PBE+D3(BJ) run on Ag2ZnIn2S5 (P3m1), +1.5% biaxial strain in the (0001) plane finished: volume = 24.7 Å³ per atom
MS2 run on LiAgS (F-43m, no. 216) finished: Poisson's ratio (Hill average) = 0.364, longitudinal speed of sound in a polycrystal = 4.206 km/s, transverse speed of sound in a polycrystal = 1.944 km/s, elastic Debye temperature = 249.9 K
DFT-PBE run on Ta3NbC4 (Pm-3m), +2.4% biaxial strain in the (001) plane, other dimensions held finished: lowest optical phonon at the zone centre (negative if imaginary) = 130.3 cm⁻¹
r²SCAN+rVV10 run on alpha-molybdenum(IV) telluride, [11-20] axis strained uniaxially by +2% finished: energy relative to the unstrained cell = 3.416 meV/atom, uniaxial stress, positive in tension = 2.151 GPa
DFT-r2SCAN run on Zr2CTl MAX phase, using the Zr2CSn cell parameters finished: elastic constant C33 = 260.2 GPa, elastic constant C44 = 78.03 GPa, Poisson's ratio (Hill average) = 0.244, longitudinal speed of sound in a polycrystal = 5.344 km/s, transverse speed of sound in a polycrystal = 3.111 km/s, elastic Debye temperature = 391.6 K
DFT-PBEsol run on Y2Sc2InGa2N7 (Imm2, no. 44), under biaxial strain of +2% in the (010) plane finished: volume = 12.1 Å³ per atom
vdW-DF-C09 run on BaPbSn2O6 (Amm2), +1.6% biaxial strain in the (001) plane, other dimensions held finished: calculated band gap = 0.18 eV
r²SCAN+rVV10 run on Ge (germanium) (P4_32_12, no. 96) finished: volume = 20.6 Å³ per atom [experiment: volume = 20.45 Å³/atom (diffraction)]
DFT-r2SCAN run on YAlN2 (P4/mmm) finished: volume = 12.1 Å³ per atom
DFT-PBEsol run on NaMnO2 (P-1), -1% biaxial strain in the (001) plane finished: net magnetic moment = 0.00 μB per atom
r²SCAN0 run on YbO (Fm-3m) finished: calculated band gap = 1.46 eV [experiment: YbO (Fm-3m): band gap = 0.25 eV (film, optical absorption)]
DFT-r2SCAN run on Zn2PH (P-6m2, no. 187), pressure: 2 GPa finished: calculated band gap = 0.00 eV
DFT (LDA) run on VGe2Sb (R3m), +3.6% biaxial strain in the (0001) plane finished: density of states within about 0.2 eV of the Fermi level = 0.801 states/eV per atom, mean Fermi velocity = 2.332 10⁵ m/s, energy relative to the unstrained cell = 19.26 meV/atom, mean in-plane stress, positive in tension = 4.167 GPa
WC run on SrZrO3 (strontium zirconium trioxide) (P4/mbm, no. 127) (remark: doubtful: it includes the strain energy of another functional's geometry) finished: formation energy = -3.51 eV per atom [experiment: SrZrO3 (Pnma): formation enthalpy = -1767.3 kJ/mol (298 K)]
SevenNet-0 (machine-learned potential) run on GeSi5N8 (Pm, no. 6) finished: volume = 10.9 Å³ per atom
DFT-PBEsol run on Sn2SiGeO8 (Pmmm, no. 47), under biaxial strain of -1% in the (001) plane finished: mean electron effective mass = 0.24 electron masses
HSE06@PBE run on cubic LaAlO3 (Pm-3m), +3% biaxial strain in the (110) plane, other dimensions held finished: calculated smallest direct gap = 5.067 eV [experiment: unstrained LaAlO3 (perovskite, R-3c): band gap = 5.6 eV]
SevenNet-l3i5 (machine-learned potential) run on Li5Ta4O8 (F-43m, no. 216) finished: lowest optical phonon at the zone centre (negative if imaginary) = -44.94 cm⁻¹
DFT-PBEsol run on MgZnGe2O6 (C2/c, no. 15), using the MgZnSi2O6 cell parameters finished: mean electron effective mass = 0.33 electron masses
MACE-MPA-0 (machine-learned potential) run on Ag2InGaS4 (Ama2) finished: formation energy = -0.40 eV per atom
revTPSS run on HfZr2TiO8 (I-4, no. 82), [001] axis strained uniaxially by +3% finished: mean electron effective mass = 2.96 electron masses
DFT-PBEsol run on chalcopyrite beryllium silicon nitride, [001] axis strained uniaxially by +2.4% finished: calculated smallest direct gap = 3.559 eV
DFT-PBEsol run on Sr2ZrTiO6 (Fm-3m, no. 225), [111] axis strained uniaxially by +2% finished: calculated band gap = 2.37 eV
DFT-PBEsol run on orthorhombic nickel monogermanide (Pnma, no. 62), under biaxial strain of -0.8% in the (100) plane finished: density of states within about 0.2 eV of the Fermi level = 0.292 states/eV per atom, mean in-plane stress, positive in tension = -1.732 GPa
DFT-HSE06 run on ZrTiO4 (zirconium titanate) (I-4m2, no. 119) finished: calculated smallest direct gap = 4.155 eV [experiment: ZrTiO4 (alloy, Pbcn): band gap = 3.65 eV (diffuse reflectance at room temperature)]
DFT-PBE run on Ga2LuAlO6 (R3, no. 146), [0001] axis strained uniaxially by +2% finished: mean electron effective mass = 0.30 electron masses
PW91 run on HfSSe (P3m1) finished: calculated band gap = 0.53 eV
rVV10 run on CsCl-type lead monoselenide (remark: doubtful) finished: density of states within about 0.4 eV of the Fermi level = 0.377 states/eV per atom
DFT-PBEsol run on high-temperature trivanadium pentoxide, (001) biaxial strain, ε_∥ = -3%, ε_⊥ = 0 finished: calculated band gap = 0.00 eV [experiment: unstrained V3O5 (monoclinic, low-temperature, P2/c): optical gap = 0.62 eV (below the 430 K transition, optical data)]
DFT (LDA) run on ScInO3 (P6_3/mmc, no. 194) finished: mean electron effective mass = 0.35 electron masses
DFT-PBE run on filled skutterudite NaFe4Sb12 finished: volume = 22.9 Å³ per atom
DFT (LDA) run on Cs4ZnHgCl8 (Pm, no. 6) finished: calculated band gap = 2.95 eV